vdW-DF-C09 gives CuAl2-type In2Cu (space group I4/mcm, no. 140) (remark: without LO-TO splitting) a highest phonon wavenumber at q = 0 (without LO–TO splitting) of 180 1/cm.
DFT (r2SCAN) gives orthorhombic lanthanum tantalate (+1.5% biaxial strain parallel to (100)) (remark: without LO-TO splitting) a highest phonon wavenumber at q = 0 (without LO–TO splitting) of 817 1/cm. As measured, unstrained LaTaO4 (P21/c) has a highest zone-centre phonon of 832 cm⁻¹ (polycrystal, 97.5% dense, infrared reflectivity fit).
DFT-PBEsol predicts that 1T-PdSe2 (space group P-3m1) (at 10 GPa) (remark: without LO-TO splitting) has a highest phonon wavenumber at q = 0 (without LO–TO splitting) of 247 1/cm. In experiments on PdSe2 (orthorhombic puckered pentagonal layered, Pbca) at ambient pressure, the highest zone-centre phonon is 271.5 cm⁻¹ (300 K, Raman).
DFT (r2SCAN) gives Ca122 (CaFe2As2) (space group P-3m1, no. 164) (remark: not the ground state; without LO-TO splitting) a highest phonon wavenumber at q = 0 (without LO–TO splitting) of 273 1/cm.
MACE-MPA-0 (machine-learned potential) predicts that Sr2IrCd (space group Cm, no. 8) (remark: without LO-TO splitting) has a highest phonon wavenumber at q = 0 (without LO–TO splitting) of 167 1/cm.
DFT-PBEsol predicts that ordered TiTa0.5Nb0.5Cu4 (space group C2/m, no. 12) (+2% biaxial strain parallel to (010)) (remark: without LO-TO splitting) has a highest phonon wavenumber at q = 0 (without LO–TO splitting) of 310 1/cm.
DFT (LDA) predicts that NbPt3 (space group Pm-3m) (remark: without LO-TO splitting) has a highest phonon wavenumber at q = 0 (without LO–TO splitting) of 171 1/cm.
BEEF-vdW predicts that SrIn2Se4 (space group I422, no. 97) (remark: without LO-TO splitting) has a highest phonon wavenumber at q = 0 (without LO–TO splitting) of 227 1/cm.
DFT (r2SCAN) predicts that Li3ScAs2 (space group P-3m1, no. 164) (in the Li3GdAs2 lattice) (remark: without LO-TO splitting) has a highest phonon wavenumber at q = 0 (without LO–TO splitting) of 426 1/cm.
DFT-PBEsol predicts that Li5NBr2 (space group Immm) (at 12 GPa) (remark: without LO-TO splitting) has a highest phonon wavenumber at q = 0 (without LO–TO splitting) of 827 1/cm.
SevenNet-0 (machine-learned potential) predicts that NbMo2CN2 (space group Amm2, no. 38) (remark: without LO-TO splitting) has a highest phonon wavenumber at q = 0 (without LO–TO splitting) of 575 1/cm.
DFT-PBEsol gives Ba2AuP (space group R-3m) (remark: without LO-TO splitting) a highest phonon wavenumber at q = 0 (without LO–TO splitting) of 193 1/cm.
DFT (r2SCAN) gives ordered VW0.5Mo0.5 (space group Fm-3m, no. 225) (remark: without LO-TO splitting) a highest phonon wavenumber at q = 0 (without LO–TO splitting) of 292 1/cm.
DFT (r2SCAN) predicts that ScIn2Te2S2 (space group Cm, no. 8) (remark: without LO-TO splitting) has a highest phonon wavenumber at q = 0 (without LO–TO splitting) of 265 1/cm.
r²SCAN+D3(BJ)-ATM gives Li2PdF3Cl (space group Amm2) (remark: without LO-TO splitting) a highest phonon wavenumber at q = 0 (without LO–TO splitting) of 518 1/cm.
DFT (LDA) predicts that NaCa2SbO (space group P4/mmm, no. 123) (remark: without LO-TO splitting) has a highest phonon wavenumber at q = 0 (without LO–TO splitting) of 382 1/cm.
DFT (r2SCAN) predicts that ordered In0.375Ga0.375Al0.25As (space group R3m, no. 160) (remark: without LO-TO splitting) has a highest phonon wavenumber at q = 0 (without LO–TO splitting) of 376 1/cm.
DFT (r2SCAN) gives Zr3As4 (space group I-43d, no. 220) (remark: without LO-TO splitting) a highest phonon wavenumber at q = 0 (without LO–TO splitting) of 221 1/cm.
MACE-MPA-0+D3(BJ) (machine-learned potential) gives ilmenite-type magnesium metagermanate (space group R-3, no. 148) (+3% biaxial strain parallel to (10-10)) (remark: without LO-TO splitting) a highest phonon wavenumber at q = 0 (without LO–TO splitting) of 653 1/cm. As measured, unstrained MgGeO3 (R-3) has a highest zone-centre phonon of 719 cm⁻¹ (powder, 293 K, Raman spectroscopy).
hybrid DFT (HSE06) predicts that Na3MnH6 (space group R-3, no. 148) (-3.6% biaxial strain parallel to (11-20)) (remark: without LO-TO splitting) has a highest phonon wavenumber at q = 0 (without LO–TO splitting) of 1819 1/cm.
PET-OMat-S (machine-learned potential) predicts that Ti2PtAl3 (space group R-3m, no. 166) (remark: without LO-TO splitting) has a highest phonon wavenumber at q = 0 (without LO–TO splitting) of 522 1/cm.
EAM (force field) gives hcp Ag (space group P63/mmc) (+0.75% shear strain between [11-20] and [0001]) (remark: without LO-TO splitting) a highest phonon wavenumber at q = 0 (without LO–TO splitting) of 172 1/cm.
PET-MAD-S 1.6+D3(BJ) (machine-learned potential) gives Mg3SeTe2 (space group I-4m2) (remark: without LO-TO splitting) a highest phonon wavenumber at q = 0 (without LO–TO splitting) of 312 1/cm.
DFT-PBEsol gives ordered Al2Zr0.5Ti0.5O5 (space group Amm2, no. 38) (remark: without LO-TO splitting) a highest phonon wavenumber at q = 0 (without LO–TO splitting) of 853 1/cm.